Simulation summary

According to r²SCAN + spin-orbit coupling, C$_{13}$H$_{14}$CdCl$_{2}$N$_{2}$ (P2/c, monoclinic) has a bandgap (r2SCAN, SOC included) of 3.13 eV.

According to r²SCAN + spin-orbit coupling, Li7TaO6 (R3) has a bandgap (r2SCAN, SOC included) of 4.96 eV.

According to r²SCAN + spin-orbit coupling, ordered Rb$_{0.5}$K$_{2.5}$As (P3m1, trigonal) has a bandgap (r2SCAN, SOC included) of 0.46 eV.

At the r²SCAN + spin-orbit coupling level, Li$_{10}$B$_{14}$O$_{25}$Cl$_{2}$ (F23, cubic) shows a bandgap (r2SCAN, SOC included) of 7.06 eV.

According to r²SCAN + spin-orbit coupling, Rb2CeAg2Te4 (C2/m, No. 12) has a bandgap (r2SCAN, SOC included) of 0.11 eV.

At the r²SCAN + spin-orbit coupling level, columbite magnesium niobate shows a bandgap (r2SCAN, SOC included) of 4.11 eV. In experiments on MgNb2O6 (Pbcn), the optical gap is 4.2 eV (single crystal, 15 K, optical absorption edge).

According to r²SCAN + spin-orbit coupling, Na$_{4}$H$_{2}$O (Pbam, orthorhombic) has a bandgap (r2SCAN, SOC included) of 2.67 eV.

According to r²SCAN + spin-orbit coupling, RbMg$_{4}$Bi$_{2}$As (P4/mmm, tetragonal) has a bandgap (r2SCAN, SOC included) of 0.52 eV.

At the r²SCAN + spin-orbit coupling level, NaTiF$_{5}$ (C2/c, monoclinic) shows a bandgap (r2SCAN, SOC included) of 4.66 eV.

According to r²SCAN + spin-orbit coupling, K$_{2}$Mg(SeO$_{3}$)$_{2}$ (R-3m, rhombohedral) has a bandgap (r2SCAN, SOC included) of 5.12 eV.

According to r²SCAN + spin-orbit coupling, C$_{4}$H$_{4}$N$_{2}$OS (P2$_{1}$/c, monoclinic) has a bandgap (r2SCAN, SOC included) of 2.55 eV.

According to r²SCAN + spin-orbit coupling, Rb$_{2}$TlPaF$_{8}$ (I-4m2, tetragonal) has a bandgap (r2SCAN, SOC included) of 3.57 eV.

At the r²SCAN + spin-orbit coupling level, LaAc$_{5}$P$_{6}$ (C2/m, monoclinic) shows a bandgap (r2SCAN, SOC included) of 0.25 eV.

At the r²SCAN + spin-orbit coupling level, CuInW$_{2}$O$_{8}$ (C2/c, monoclinic) shows a bandgap (r2SCAN, SOC included) of 0.80 eV.

According to r²SCAN + spin-orbit coupling, C$_{11}$H$_{6}$N$_{2}$O (P2$_{1}$/c, monoclinic) has a bandgap (r2SCAN, SOC included) of 2.97 eV.

According to r²SCAN + spin-orbit coupling, LiBaBS$_{3}$ (P2$_{1}$/c, monoclinic) has a bandgap (r2SCAN, SOC included) of 2.48 eV.

According to r²SCAN + spin-orbit coupling, C$_{20}$H$_{18}$FeO (P2$_{1}$, monoclinic) has a bandgap (r2SCAN, SOC included) of 2.63 eV.

According to r²SCAN + spin-orbit coupling, Hf$_{2}$PdPtSn$_{2}$ (Pm, monoclinic) has a bandgap (r2SCAN, SOC included) of 0.59 eV.

At the r²SCAN + spin-orbit coupling level, InGeAsS (P3m1) shows a bandgap (r2SCAN, SOC included) of 0.83 eV.

At the r²SCAN + spin-orbit coupling level, Si$_{2}$ON$_{2}$ (disilicon dinitride oxide) (Cmc2$_{1}$, orthorhombic) shows a bandgap (r2SCAN, SOC included) of 5.61 eV.

According to r²SCAN + spin-orbit coupling, Cs2Hg3S4 (Ibam) has a bandgap (r2SCAN, SOC included) of 2.29 eV. Experiment gives Cs2Hg3S4 (Ibam) a band gap of 2.81 eV (direct).

At the r²SCAN + spin-orbit coupling level, BaZnS$_{2}$ (Pnma, orthorhombic) shows a bandgap (r2SCAN, SOC included) of 2.22 eV.

According to r²SCAN + spin-orbit coupling, C$_{20}$H$_{26}$FNO$_{2}$ (P1, triclinic) has a bandgap (r2SCAN, SOC included) of 4.40 eV.

At the r²SCAN + spin-orbit coupling level, ordered Ba$_{0.5}$Sr$_{1.5}$Pb (Pmc2$_{1}$, orthorhombic) shows a bandgap (r2SCAN, SOC included) of 0.22 eV.

According to r²SCAN + spin-orbit coupling, Ba2LuInSe5 (Cmc21) has a bandgap (r2SCAN, SOC included) of 1.54 eV.

According to r²SCAN + spin-orbit coupling, Hf$_{3}$SnO$_{8}$ (P2, monoclinic) has a bandgap (r2SCAN, SOC included) of 4.41 eV.

According to r²SCAN + spin-orbit coupling, RbSi (rubidium silicide) (I4$_{1}$/acd, tetragonal) has a bandgap (r2SCAN, SOC included) of 1.50 eV.

At the r²SCAN + spin-orbit coupling level, C$_{12}$H$_{20}$N$_{2}$OSi (P2$_{1}$, monoclinic) shows a bandgap (r2SCAN, SOC included) of 3.28 eV.

At the r²SCAN + spin-orbit coupling level, CaCl$_{2}$·2H$_{2}$O (Pbcn, orthorhombic) shows a bandgap (r2SCAN, SOC included) of 6.08 eV.

According to r²SCAN + spin-orbit coupling, Cs$_{2}$LiHSe (Amm2, orthorhombic) has a bandgap (r2SCAN, SOC included) of 2.64 eV.

According to r²SCAN + spin-orbit coupling, InOF (indium oxyfluoride) (P4$_{1}$2$_{1}$2, tetragonal) has a bandgap (r2SCAN, SOC included) of 2.04 eV.

According to r²SCAN + spin-orbit coupling, LiIn(SeO$_{4}$)$_{2}$ (C2/m, monoclinic) has a bandgap (r2SCAN, SOC included) of 3.20 eV.